## B19 TiAu martensite
EAM (force field) results
average volume per atom: 17.9 A^3/atom
experiment: TiAu (Pm-3m): volume = 17.23 Å³/atom (diffraction)

## niobium pentoxide (Nb2O5) in Pmmn, (100) surface plane, d_slab = 9.5 Å
PET-OMat-S (machine-learned potential) results
E_surf: 0.69 J m⁻²

## ordered Cs0.5Rb0.5H in P4/mmm
PET-OMat-S (machine-learned potential) results
mixing energy relative to RbH and CsH in the Fm-3m structure: 10.21 meV/atom

## aluminum nitride (AlN) in P-6m2
rVV10 results
max. Γ phonon freq. (computed cell): 873.2 cm⁻¹

## InGa3Al2N6 in Pm, neutral vacant Ga site (Vac(Ga)) (site 1 of 3), supercell of 24 atoms
r²SCAN results
largest on-site spin moment: 0.549 μB

## CuPt-ordered GaAs0.5Sb0.5
GGA-PBEsol results
remark: doubtful
density of electronic states g(E) within roughly 0.2 eV on either side of the Fermi level: 0.023 states/eV per atom

## SrCaPt3O8 in R3m
WC results
average volume per atom: 13.7 A^3/atom

## alpha-Sn in Fd-3m, (110) surface, 9.4 Å film, hydrogen-capped
WC results
E_surf with the bulk solid and H2 molecules as reference states: 0.393 J m⁻²

## Bi2SbAsSe3Te3, nanosheet
HSEsol results
remark: doubtful
ionization potential: 5.82 eV

## TaWMo(100) surface in Fmm2, d_slab = 4.8 Å
PET-OMat-S (machine-learned potential) results
E_surf: 3.25 J m⁻²

## HfTa2Ge6 in C222
SevenNet-l3i5 (machine-learned potential) results
modulus of rigidity (Hill average): 72.24 GPa
VRH Young's modulus: 183.0 GPa
ν_H: 0.267
speed of sound (longitudinal, polycrystalline): 4.615 km/s
transverse elastic wave velocity in the polycrystal: 2.603 km/s
θ_D from the mean sound velocity: 336.0 K

## BaC2N2S2 in C2/c, neutral vacant C site (Vac(C)), supercell of 28 atoms
rSCAN results
calculated widest band gap in the vicinity of the Fermi level: 1.805 eV
calculated HOMO-LUMO gap: 1.805 eV

## SiGe3C4 in P-43m
PET-OMAD-S (machine-learned potential) results
average volume per atom: 11.5 A^3/atom

## CrWCN in Pmm2
GGA-PBEsol results
K_0: 384 GPa

## TiO2 in P3121, (10-11) surface, 3.9 Å film
WC results
remark: doubtful: it includes the strain energy of another functional's geometry
E_surf: 0.53 J m⁻²
experiment: TiO2 (rutile, P42/mnm): mean surface energy = 2.2 J/m² (anhydrous surface)

## Pt3PdBi3Sb5 in P1
revTPSS results
remark: doubtful: it includes the strain energy of another functional's geometry
enthalpy of formation: -0.33 eV per atom

## YAgPb in P-62m
PET-MAD-S 1.6 (machine-learned potential) results
average volume per atom: 24.6 A^3/atom

## BaPbSr2Ti4O12 in P4/mmm
r2SCAN+rVV10 results
remark: doubtful: it includes the strain energy of another functional's geometry
mixing energy relative to BaSrTi2O6 and PbSrTi2O6 in the P4/mmm structure: 0.742 meV/atom

## SnPtSe4, nanosheet
TPSS results
ionization potential: 5.51 eV

## 3R-MoSSe in R3m, sheet, 2 layers
HSE results
remark: doubtful
CBM depth below vacuum: 3.46 eV

## In2AlAs3(100) surface in I-4m2, d_slab = 8.5 Å
GGA-PBE results
E_surf: 0.51 J m⁻²

## LaCo3Ni2 in Cmmm
r²SCAN results
remark: doubtful: it includes the strain energy of another functional's geometry
mixing energy relative to LaNi5 and LaCo5 in the P6/mmm structure: 10.45 meV/atom

## rock-salt NbC in Fm-3m, (001) surface, 11.1 Å film
SevenNet-l3i5 (machine-learned potential) results
E_surf: 1.58 J m⁻²
experiment: NbC (Fm-3m): mean surface energy = 2.35 J/m²

## zinc-blende AlAs in F-43m
GGA-PBEsol results
average volume per atom: 23.0 A^3/atom
experiment: volume = 22.67 Å³/atom (diffraction)

## TaMo in Cmmm
GGA-PBE results
lattice parameter a: 3.239 Å
length of lattice vector b: 4.661 Å
unit-cell edge length c: 4.482 Å
ρ_calc: 13.59 g/cc
mean NN distance: 2.765 Å
minimum interatomic distance: 2.765 Å

## face-centered cubic gold(111) surface, d_slab = 9.4 Å
PW91 results
remark: doubtful: it includes the strain energy of another functional's geometry
E_surf: 0.68 J m⁻²
experiment: Au (Fm-3m): mean surface energy = 1.41 J/m² (near melting point)

## Ti2InN3 in P-3m1
GGA-PBEsol results
enthalpy of formation: -1.12 eV per atom

## Sc2FeCoO6 in R3
HSE results
largest on-site spin moment: 4.000 μB

## HfNbB4 in Immm
RPBE results
average volume per atom: 9.8 A^3/atom

## pyrochroite H2MnO2 in P-3m1
DFT-LDA results
remark: not the ground state
largest on-site spin moment: 4.370 μB
experiment: ordered moment = 4.9 μB (trigonal, for Mn, 4.2 K)

## Hf2ZrS3Se3, neutral Zr-on-Hf antisite (Zr(Hf)) (next to 5 S and 1 Se) in a sheet, supercell of 27 atoms
HSE results
calculated widest band gap in the vicinity of the Fermi level: 1.381 eV
calculated HOMO-LUMO gap: 1.381 eV

## ordered Ga0.5In0.5N(11-20) surface in R-3m, d_slab = 9.5 Å
PBE+D3(BJ) results
remark: doubtful: it includes the strain energy of another functional's geometry
E_surf: 1.84 J m⁻²